{"formula": "triclinic C9Fe3O9Te2", "sg": "P-1", "case": "under 1 GPa", "xc": "r²SCAN+rVV10", "volume [Å³/atom]": 15.2, "measured": "C9Fe3O9Te2 (P-1) at ambient pressure: volume 17.23 Å³/atom (diffraction)"}